{"formula": "CoNiSn4", "sg": "P4/mmm", "xc": "DFT-PBE", "average DOS within approximately ±0.2 eV of the Fermi level [states/eV per atom]": 0.378}
{"formula": "V2NbMo2C5", "sg": "I4/mmm", "xc": "DFT-PBE", "average DOS within approximately ±0.2 eV of the Fermi level [states/eV per atom]": 0.528}
{"formula": "PbTiTe3", "sg": "Amm2", "xc": "MS2", "remark": "doubtful", "average DOS within approximately ±0.2 eV of the Fermi level [states/eV per atom]": 0.429}
{"formula": "TiNbC2", "sg": "P4/mmm", "xc": "DFT-PBEsol", "average DOS within approximately ±0.2 eV of the Fermi level [states/eV per atom]": 0.324, "Fermi velocity averaged over the Fermi surface [10⁵ m/s]": 6.187}
{"formula": "CoRhAl", "sg": "Pmmm", "xc": "WC", "average DOS within approximately ±0.2 eV of the Fermi level [states/eV per atom]": 0.824, "Fermi velocity averaged over the Fermi surface [10⁵ m/s]": 4.033, "spin polarisation in the vicinity of the Fermi level [%]": -50.81, "largest atomic spin magnetic moment [μ_B]": 1.834}
{"formula": "AgNiAsCl", "sg": "R3m", "xc": "WC", "average DOS within approximately ±0.2 eV of the Fermi level [states/eV per atom]": 0.625, "Fermi velocity averaged over the Fermi surface [10⁵ m/s]": 3.219}
{"formula": "WP", "sg": "P-6m2", "xc": "WC", "average DOS within approximately ±0.2 eV of the Fermi level [states/eV per atom]": 0.379, "Fermi velocity averaged over the Fermi surface [10⁵ m/s]": 6.866}
{"formula": "NbSnS2", "sg": "P63/mmc", "case": "at 6 GPa", "xc": "DFT-PBEsol", "average DOS within approximately ±0.2 eV of the Fermi level [states/eV per atom]": 0.278}
{"formula": "VMoS2Se2", "sg": "P-6m2", "xc": "PBE+D3(BJ)", "average DOS within approximately ±0.2 eV of the Fermi level [states/eV per atom]": 0.246, "spin polarisation in the vicinity of the Fermi level [%]": -6.27, "largest atomic spin magnetic moment [μ_B]": 0.778}
{"formula": "Nb2CSi", "sg": "Pmmn", "xc": "DFT-PBE", "average DOS within approximately ±0.2 eV of the Fermi level [states/eV per atom]": 0.588}
{"formula": "NiAs-type MoN", "sg": "P63/mmc", "xc": "DFT-PBE", "average DOS within approximately ±0.2 eV of the Fermi level [states/eV per atom]": 0.838, "VRH shear modulus G [GPa]": 118.2, "E_VRH [GPa]": 317.6, "second-order elastic constant C11 [GPa]": 544.0, "second-order elastic constant C12 [GPa]": 242.3, "second-order elastic constant C13 [GPa]": 226.1, "lab value": "MoN (P63mc): shear modulus = 190 GPa (ultrasonic sound velocities)"}
{"formula": "PdNiGeSi", "sg": "Pm", "case": "+4.5% biaxial strain in the (001) plane, other dimensions held", "xc": "DFT-r2SCAN", "average DOS within approximately ±0.2 eV of the Fermi level [states/eV per atom]": 0.258}
{"formula": "ordered InSbSe0.5Te2.5", "sg": "Cm", "xc": "PBE+D3(BJ)", "remark": "doubtful", "average DOS within approximately ±0.2 eV of the Fermi level [states/eV per atom]": 0.186}
{"formula": "BaZr3O6", "sg": "P4/mmm", "xc": "PW91", "remark": "doubtful: the cells may be in different spin or electronic states, so their differences needn't come from the stated change", "average DOS within approximately ±0.2 eV of the Fermi level [states/eV per atom]": 0.540}
{"formula": "Cr3Si", "sg": "Pm-3n", "case": "+4.5% shear strain between [110] and [001]", "xc": "DFT (LDA)", "average DOS within approximately ±0.2 eV of the Fermi level [states/eV per atom]": 0.681}
{"formula": "Fe3Sn", "sg": "P63/mmc", "case": "spins alternating (0001) planes", "xc": "DFT-PBEsol", "average DOS within approximately ±0.2 eV of the Fermi level [states/eV per atom]": 0.944, "largest atomic spin magnetic moment [μ_B]": 2.058, "E − EFM (reference started ferromagnetic) [meV per Fe atom]": 172.5, "lab value": "Fe3Sn (P63/mmc): ordered moment = 2.2 μB (for Fe, saturation magnetisation)"}
{"formula": "ZrMoS4", "sg": "P-6m2", "case": "+1.6% uniaxial strain along [0001]", "xc": "rSCAN", "remark": "doubtful", "average DOS within approximately ±0.2 eV of the Fermi level [states/eV per atom]": 0.135}
{"formula": "RuRhAl", "sg": "P3m1", "xc": "DFT-PBEsol", "average DOS within approximately ±0.2 eV of the Fermi level [states/eV per atom]": 0.680, "Fermi velocity averaged over the Fermi surface [10⁵ m/s]": 3.850}
{"formula": "Mg3Na2P2S", "sg": "P4/mmm", "case": "-2.4% biaxial strain in the (001) plane", "xc": "DFT-PBEsol", "average DOS within approximately ±0.2 eV of the Fermi level [states/eV per atom]": 0.185, "ΔE vs. the undeformed cell [meV per atom]": 9.390, "average in-plane stress (σxx + σyy)/2 (tensile > 0) [GPa]": -3.368}
{"formula": "CrMnSe2", "sg": "P-3m1", "xc": "DFT-PBE", "remark": "not the ground state", "average DOS within approximately ±0.2 eV of the Fermi level [states/eV per atom]": 0.527, "spin polarisation in the vicinity of the Fermi level [%]": 6.66, "largest atomic spin magnetic moment [μ_B]": 3.878}
{"formula": "Fe5Co4Pd", "sg": "P4/m", "case": "-1.6% uniaxial strain along [110]", "xc": "DFT-PBEsol", "average DOS within approximately ±0.2 eV of the Fermi level [states/eV per atom]": 0.795, "spin polarisation in the vicinity of the Fermi level [%]": -58.52, "largest atomic spin magnetic moment [μ_B]": 2.738, "uniaxial stress (tension positive) [GPa]": 0.138}
{"formula": "AgGeF6", "sg": "P-1", "xc": "DFT-r2SCAN", "average DOS within approximately ±0.2 eV of the Fermi level [states/eV per atom]": 0.619}
{"formula": "ZrSn2Se6", "sg": "C2/m", "case": "on the lattice of TiSn2Se6", "xc": "optB88-vdW", "average DOS within approximately ±0.2 eV of the Fermi level [states/eV per atom]": 0.203}
{"formula": "Ni2Sn", "sg": "P63/mmc", "xc": "LDA (VWN)", "average DOS within approximately ±0.2 eV of the Fermi level [states/eV per atom]": 0.612}
{"formula": "VSi2", "sg": "P6422", "case": "on the lattice of NbSi2", "xc": "DFT-r2SCAN", "average DOS within approximately ±0.2 eV of the Fermi level [states/eV per atom]": 0.566}
{"formula": "PdPt3SiGe3", "sg": "Pm", "xc": "DFT-r2SCAN", "average DOS within approximately ±0.2 eV of the Fermi level [states/eV per atom]": 0.228}
{"formula": "Ga3SbN4", "sg": "P-43m", "xc": "RPBE", "average DOS within approximately ±0.2 eV of the Fermi level [states/eV per atom]": 0.251}
{"formula": "TiVP2", "sg": "Imm2", "case": "+2.4% biaxial strain in the (010) plane, other dimensions held", "xc": "DFT-PBE", "average DOS within approximately ±0.2 eV of the Fermi level [states/eV per atom]": 0.888, "Fermi velocity averaged over the Fermi surface [10⁵ m/s]": 1.799, "spin polarisation in the vicinity of the Fermi level [%]": -25.29, "largest atomic spin magnetic moment [μ_B]": 0.264, "ΔE vs. the undeformed cell [meV per atom]": 14.97, "average in-plane stress (σxx + σyy)/2 (tensile > 0) [GPa]": 7.134}
{"formula": "TiSeTe", "case": "2D form, on the lattice of MoSeTe", "xc": "RPBE", "average DOS within approximately ±0.2 eV of the Fermi level [states/eV per atom]": 0.718}
{"formula": "W3GeSi5", "sg": "Fmm2", "case": "at 8 GPa", "xc": "DFT-PBE", "average DOS within approximately ±0.2 eV of the Fermi level [states/eV per atom]": 0.096}
{"formula": "MnHgSSe", "sg": "P3m1", "xc": "DFT-PBE", "remark": "doubtful", "average DOS within approximately ±0.2 eV of the Fermi level [states/eV per atom]": 0.065, "spin polarisation in the vicinity of the Fermi level [%]": 23.88}
{"formula": "ZnIn2", "sg": "I4/mcm", "case": "+0.8% uniaxial strain along [001]", "xc": "AM05", "average DOS within approximately ±0.2 eV of the Fermi level [states/eV per atom]": 0.356}